Simulation summary

r2SCAN predicts that Ga₄Al₃P₆As (#160) (+1% biaxial strain in the (10-10) plane) has a V/N of 21.0 Å³ per atom.

HSE06 gives NaNbO₃ (sodium metaniobate) (#99) a V/N of 12.3 Å³ per atom. When NaNbO3 (Pbcm) is measured, the volume is 11.89 Å³/atom (diffraction).

PBEsol gives Lu₃O (#193) a V/N of 20.7 Å³ per atom.

PBEsol gives BaNiO₃ (barium nickel trioxide) (#221) a V/N of 11.7 Å³ per atom. Experiment gives BaNiO3 (P63mc) a volume of 13.20 Å³/atom (diffraction).

PET-MAD-S 1.6+D3(BJ) (machine-learned potential) predicts that HfCl₄ (hafnium(IV) chloride) (#13) (-2% biaxial strain in the (001) plane) has a V/N of 26.4 Å³ per atom. When unstrained HfCl4 (P2/c) is measured, the volume is 27.35 Å³/atom (diffraction).

vdW-DF2 gives In₂Ni₃As (#166) a V/N of 17.2 Å³ per atom.

MACE-MPA-0 (machine-learned potential) gives AlGaTa₂O₈ (#8) a V/N of 12.5 Å³ per atom.

rev-vdW-DF2 predicts that PdAu2F5 (C2/m) (+1% uniaxial strain along [100]) has a V/N of 16.1 Å³ per atom.

SevenNet-0 (machine-learned potential) gives 21H-carborundum (#156) a V/N of 10.5 Å³ per atom. In the lab, SiC (24-layer polytype, R3m) shows a volume of 10.37 Å³/atom (diffraction).

r2SCAN predicts that TiCo6Ge6 (P6/mmm) (-2.25% uniaxial strain along [0001]) has a V/N of 12.5 Å³ per atom.

PET-MAD-S 1.6 (machine-learned potential) gives YAu₂GaAl (#129) (+1.6% biaxial strain in the (001) plane) a V/N of 19.7 Å³ per atom.

PET-OMat-S+D3(BJ) (machine-learned potential) predicts that Rb2PdH6 (Fm-3m) (-1% biaxial strain in the (001) plane) has a V/N of 16.4 Å³ per atom.

PBEsol gives Cr₄CoGaS₈ (#216) (remark: doubtful) a V/N of 16.3 Å³ per atom.

MACE-MPA-0 (machine-learned potential) gives La₅CoSn (#123) (-3.6% biaxial strain in the (001) plane) a V/N of 28.4 Å³ per atom.

PBEsol gives MnCu₂TeO₆ (#146) a V/N of 10.3 Å³ per atom.

GFN1-xTB (tight binding) gives GeSi₅ (#21) a V/N of 22.4 Å³ per atom.

SevenNet-0 (machine-learned potential) gives TaMoNiAl (#216) a V/N of 14.9 Å³ per atom.

r2SCAN+rVV10 gives Rh₈CuNi (#123) a V/N of 13.2 Å³ per atom.

PET-OMAD-S (machine-learned potential) predicts that Cu2HfP2 (P-3m1) (-1% biaxial strain in the (0001) plane) has a V/N of 14.7 Å³ per atom.

r2SCAN gives Ru₃Pt₂Ag (#8) (-1% biaxial strain in the (001) plane) a V/N of 14.5 Å³ per atom.

revTPSS predicts that SnGe (C2/m) (-3.6% biaxial strain in the (010) plane) has a V/N of 21.2 Å³ per atom.

SevenNet-0 (machine-learned potential) gives Sn2GePb (P-6m2) (-1.6% biaxial strain in the (10-10) plane) a V/N of 34.8 Å³ per atom.

PBEsol predicts that Ta4Cr3C7 (R3) (spins 120° order) has a V/N of 10.0 Å³ per atom.

PET-OMAD-S (machine-learned potential) gives LN-type zinc metatitanate a V/N of 10.2 Å³ per atom.